Simulation summary

Crystal & Symmetry & Method & Computed minimum direct energy gap [eV] & Computed band gap with SOC [eV] & expt. \\
\hline
sodium yttrium sulfide (NaYS$_2$) & R$\bar{3}$m & HSE06 hybrid DFT & 4.15 & 3.19 & NaYS2 (R-3m): optical gap 4.01 eV (at room temperature, from photoluminescence excitation spectra, on an Eu-doped single crystal) \\
aluminum chromium molybdenum oxide AlCrMoO$_6$ & P4$_2$nm & r²SCAN+U & 1.37 & 1.30 & - \\